DFT results

optB88-vdW gives monoclinic WHf2SSe5 [Cm, #8] (using the VHf2SSe5 cell parameters) a density of states within about 0.2 eV of the Fermi energy of 0.533 states/eV per atom.

PBEsol+D3(BJ) predicts that trigonal ordered SnS1.5Te0.5 [P3m1, #156] (uniaxial [1-100] strain of +3%, laterally clamped) has a density of states within about 0.2 eV of the Fermi energy of 0.246 states/eV per atom.

PBEsol gives monoclinic SrCd2Sn2 [P2_1/m, #11] a density of states within about 0.2 eV of the Fermi energy of 0.213 states/eV per atom, a modulus of rigidity (Hill average) of 19.12 GPa, a VRH Young's modulus of 50.57 GPa, a Poisson's ratio (Hill) of 0.323, an isotropic aggregate VP of 3.308 km s⁻¹ and a S-wave velocity of the polycrystalline material of 1.693 km s⁻¹.

HISS gives tetragonal Lu4ZrAg5 [P4/mmm, #123] a density of states within about 0.2 eV of the Fermi energy of 0.582 states/eV per atom.

LAK gives tetragonal TaRu a density of states within about 0.2 eV of the Fermi energy of 0.860 states/eV per atom and an avg. Fermi velocity vF of 5.236 10⁵ m/s.

OFR2 predicts that rhombohedral GeBi2Se4 [R-3m, #166] ((0001) plane strained biaxially by +1.6%, remaining dimensions unchanged) has a density of states within about 0.2 eV of the Fermi energy of 0.474 states/eV per atom.

HSE06 predicts that tetragonal Sr3Zn [P4/mmm, #123] ((001) plane strained biaxially by +1%) has a density of states within about 0.2 eV of the Fermi energy of 0.631 states/eV per atom and an avg. Fermi velocity vF of 5.380 10⁵ m/s.

OFR2 gives NbW7 [P4/mmm] (at 4 GPa) a density of states within about 0.2 eV of the Fermi energy of 0.366 states/eV per atom.

PBEsol predicts that tetragonal Ti2Fe [I4/mmm, #139] ((110) plane strained biaxially by +1.5%, remaining dimensions unchanged) has a density of states within about 0.2 eV of the Fermi energy of 1.247 states/eV per atom, an avg. Fermi velocity vF of 2.361 10⁵ m/s, an E_strained − E_unstrained of 5.141 meV per atom and a ⟨σ∥⟩ (tension positive) of 5.053 GPa.

HSE06 predicts that tetragonal BaIn4GeSi2 [P4/mmm, #123] has a density of states within about 0.2 eV of the Fermi energy of 0.324 states/eV per atom.

r2SCAN+rVV10 gives monoclinic TaSn2S4Se2 [C2/m, #12] a density of states within about 0.2 eV of the Fermi energy of 0.247 states/eV per atom.

r2SCAN gives tetragonal Ru3ZnSi2 [P4/mmm, #123] (under 12 GPa) a density of states within about 0.2 eV of the Fermi energy of 0.567 states/eV per atom.

PBEsol predicts that cubic Y2AuZn [Fm-3m, #225] has a density of states within about 0.2 eV of the Fermi energy of 0.716 states/eV per atom, an avg. Fermi velocity vF of 4.136 10⁵ m/s, a modulus of rigidity (Hill average) of 34.00 GPa, a VRH Young's modulus of 89.63 GPa, a stiffness matrix element C11 of 115.9 GPa and a stiffness matrix element C12 of 65.28 GPa.

OFR2 gives Ni5PbAs [P4/mmm] (on the lattice of Ni5GeAs) a density of states within about 0.2 eV of the Fermi energy of 0.577 states/eV per atom.

PBEsol gives monoclinic ZnInGeAs3 [Cm, #8] ((001) plane strained biaxially by -1.5%) a density of states within about 0.2 eV of the Fermi energy of 0.035 states/eV per atom, an E_strained − E_unstrained of 3.859 meV per atom and a ⟨σ∥⟩ (tension positive) of -1.679 GPa.

PBEsol predicts that hexagonal YCu3B2 [P6/mmm, #191] has a density of states within about 0.2 eV of the Fermi energy of 0.551 states/eV per atom, a modulus of rigidity (Hill average) of 77.47 GPa, a VRH Young's modulus of 200.8 GPa, a stiffness matrix element C11 of 263.5 GPa, a stiffness matrix element C12 of 90.69 GPa and a stiffness matrix element C13 of 140.3 GPa.

LDA predicts that tetragonal MnRh2Al [P4/mmm, #123] has a density of states within about 0.2 eV of the Fermi energy of 0.441 states/eV per atom, an avg. Fermi velocity vF of 2.977 10⁵ m/s, a spin polarization near EF of 75.23 % and a largest on-site spin moment of 3.333 Bohr magnetons.

r2SCAN predicts that orthorhombic OsRhPtNi [Pmmm, #47] ((010) plane strained biaxially by +1.2%) has a density of states within about 0.2 eV of the Fermi energy of 1.423 states/eV per atom, an avg. Fermi velocity vF of 3.133 10⁵ m/s, an E_strained − E_unstrained of 5.354 meV per atom and a ⟨σ∥⟩ (tension positive) of 5.125 GPa.

LDA gives hexagonal Ta2MoS4Se2 [P-6m2, #187] ((0001) plane strained biaxially by +1.5%) a density of states within about 0.2 eV of the Fermi energy of 0.594 states/eV per atom, an E_strained − E_unstrained of 6.469 meV per atom and a ⟨σ∥⟩ (tension positive) of 3.576 GPa.

optB88-vdW+SOC gives monoclinic CoCu5 [P2/m, #10] (using the AlCu5 cell parameters) a density of states within about 0.2 eV of the Fermi energy of 0.621 states/eV per atom, a largest on-site spin moment of 1.269 Bohr magnetons and a magnitude of the largest atomic orbital magnetic moment of 0.089 Bohr magnetons.

PBEsol gives Sc4GeAsTe2 [P2/m] a density of states within about 0.2 eV of the Fermi energy of 0.327 states/eV per atom, a modulus of rigidity (Hill average) of 48.11 GPa, a VRH Young's modulus of 119.6 GPa, a Poisson's ratio (Hill) of 0.243, an isotropic aggregate VP of 5.105 km s⁻¹ and a S-wave velocity of the polycrystalline material of 2.974 km s⁻¹.

PBEsol predicts that hexagonal Nb4InSnC2 [P-6m2, #187] has a density of states within about 0.2 eV of the Fermi energy of 0.481 states/eV per atom, a modulus of rigidity (Hill average) of 93.81 GPa, a VRH Young's modulus of 238.2 GPa, a stiffness matrix element C11 of 285.2 GPa, a stiffness matrix element C12 of 97.64 GPa and a stiffness matrix element C13 of 128.2 GPa.

r2SCAN predicts that rhombohedral ordered Si2.5Ge1.5C [R3m, #160] (+4.5% [11-20]/[1-100] shear strain) has a density of states within about 0.2 eV of the Fermi energy of 0.118 states/eV per atom, an E_strained − E_unstrained of 5.614 meV per atom and a shear stress τ of 2.617 GPa.

WC predicts that LaFeO3 [Pm-3m] has a density of states within about 0.2 eV of the Fermi energy of 0.453 states/eV per atom, a spin polarization near EF of -56.77 % and a largest on-site spin moment of 2.570 Bohr magnetons. When LaFeO3 (orthorhombic perovskite, Pnma) is measured, the ordered moment is 4.6 μB (for Fe).

r2SCAN gives tetragonal Mg2Sc2Hf [I4/mmm, #139] a density of states within about 0.2 eV of the Fermi energy of 0.743 states/eV per atom.

HSEsol gives tetragonal Gd3S2F4 [I4/mmm, #139] (uniaxial [001] strain of +3%, laterally clamped) a density of states within about 0.2 eV of the Fermi energy of 0.146 states/eV per atom, a spin polarization near EF of 50.37 %, a largest on-site spin moment of 7.029 Bohr magnetons, an E_strained − E_unstrained of 6.282 meV per atom and a uniaxial normal stress (compression negative) of 3.929 GPa.

LDA gives rhombohedral SnIrF6 [R-3, #148] (using the PbIrF6 cell parameters) a density of states within about 0.2 eV of the Fermi energy of 0.627 states/eV per atom, a spin polarization near EF of -0.38 % and a largest on-site spin moment of 0.070 Bohr magnetons.

r2SCAN gives rhombohedral MoPd4 [R-3m, #166] a density of states within about 0.2 eV of the Fermi energy of 1.169 states/eV per atom, a modulus of rigidity (Hill average) of 52.47 GPa, a VRH Young's modulus of 144.8 GPa, a stiffness matrix element C11 of 289.8 GPa, a stiffness matrix element C12 of 204.1 GPa and a stiffness matrix element C13 of 120.2 GPa.

r2SCAN gives V3BC3 [Imm2] a density of states within about 0.2 eV of the Fermi energy of 0.659 states/eV per atom.

rSCAN predicts that In4Se3 [R-3m] (remark: doubtful) has a density of states within about 0.2 eV of the Fermi energy of 0.401 states/eV per atom.

PBEsol gives LaGa2 [P6/mmm] (-3.6% biaxial strain in the (11-20) plane, other dimensions held) a density of states within about 0.2 eV of the Fermi energy of 0.637 states/eV per atom, an avg. Fermi velocity vF of 4.253 10⁵ m/s, an E_strained − E_unstrained of 36.42 meV per atom and a ⟨σ∥⟩ (tension positive) of -7.419 GPa.

mBEEF predicts that tetragonal HfNbN [P4/nmm, #129] has a density of states within about 0.2 eV of the Fermi energy of 0.466 states/eV per atom.